Calculated properties

1. Cu5Fe intermetallic in Cmmm, orthorhombic: PET-OMat-S (machine-learned potential) volume 11.9 Å3/atom
2. CsCl-type iron monoaluminide, -0.8% biaxial strain parallel to (111): EAM (force field) volume 13.3 Å3/atom [observed: unstrained FeAl (Pm-3m): volume 12.32 Å³/atom (diffraction)]